Compound & Space group & Case & experimental value & Method & Result \\
\hline
LaCu3 & Immm & (150) surface & - & r²SCAN+rVV10 & E$_{vac}$ − E$_{F}$ 3.31 eV \\
orthorhombic Ge1 Lu1 Ni1 & Pnma & (1 0 1) surface, non-spin-polarized & - & r2SCAN meta-GGA & E$_{vac}$ − E$_{F}$ 3.27 eV \\
Fe3Si & Pm-3n & - & Fe3Si (Fm-3m): density = 7.181 g/cm³ (X-ray) & r2SCAN meta-GGA & mass density 6.97 g/cm^3; E$_{hull}$ (compound itself excluded from the hull) -28 meV atom⁻¹; E$_{coh}$ 4.88 eV/atom; total density of states (TDOS) at E$_{F}$ 0.39 per eV per atom \\
trigonal Ni3 Si1 Te5 & P31m & (0001) surface & - & the study of adsorption in HSE06+D4 (starting from r²SCAN's structures) & hydrogen adsorption energy E$_{ads}$ at the HSE06-D4 level -0.52 eV; sulfur adsorption energy E$_{ads}$ at the HSE06-D4 level -0.61 eV; HSE06-D4 adsorption energy of H relative to that of S 0.09 eV \\
tetragonal Au1 Ti1 & P4/mmm & - & Au1 Ti1 (Pm-3m): volume = 17.23 Å³/atom (diffraction) & r2SCAN meta-GGA & volume 16.9 Å^3/atom \\
trigonal Nb2 S6 Sn1 & P$\bar{3}$m1 & - & - & r²SCAN+rVV10 & volume 20.7 Å^3/atom \\
cubic Bi2 O3 & Fd$\bar{3}$m & - & Bi2 O3 (tetragonal): band gap = 2.78 eV & HSE06 hybrid DFT & calculated bandgap 3.92 eV \\
triclinic N2 Ni1 O6 & P$\bar{1}$ & - & - & r²SCAN+U+rVV10 & calculated lowest direct bandgap 3.12 eV \\
Ni3RhPt2 & P4/mmm & - & - & r2SCAN meta-GGA & volume 12.9 Å^3/atom \\
tetragonal Cu4 Sn4 Ti3 & I$\bar{4}$2m & - & - & r2SCAN meta-GGA & E$_{f}$ -0.17 eV/atom \\
RbZnGaSb2O8 & P42/m & - & - & HSE06 hybrid DFT & calculated bandgap 3.45 eV \\
monoclinic Al1 I4 In1 & P2$_{1}$/m & - & - & r²SCAN+rVV10 & B$_{0}$ 11 GPa \\